DFT results

GGA-PBE gives AuCuIn$_8$ (space group C222, #21) a D(E) averaged from about 0.2 eV below to about 0.2 eV above E$_F$ of 0.393 states/eV per atom.

r2SCAN meta-GGA gives W$_2$CoB$_2$ (space group Immm, #71) a V/N of 10.2 Å^3/atom. As measured, it has a volume of 10.26 Å³/atom (diffraction).